DFT results

r²SCAN+D4 run on CdI2-type silicon disulfide (P-3m1), at 3 GPa finished: volume = 17.0 Å3/atom; vs measured: SiS2 (I-42d) at ambient pressure: volume 21.34 Å³/atom (diffraction)